First-principles data

With PBE+D3(BJ), we obtain for WSSe (P-3m1) a mean atomic volume of 18.6 Å^3/atom.

Calculations on tetragonal niobium oxide phosphate (P4/nmm, no. 129) with DFT-PBEsol yield a mean atomic volume of 12.0 Å^3/atom. Experiment gives NbPO5 (P4/n) a volume of 11.97 Å³/atom (298 K, diffraction).

With DFT-PBEsol, we obtain for hexagonal intermetallic CoCu (P-6m2, no. 187) a mean atomic volume of 10.9 Å^3/atom.

Calculations on orthorhombic strontium stannate (Imma, no. 74) with SevenNet-l3i5 (machine-learned potential) yield a mean atomic volume of 13.8 Å^3/atom. Experimentally, SrSnO3 (Pnma) has a volume of 13.07 Å³/atom (diffraction).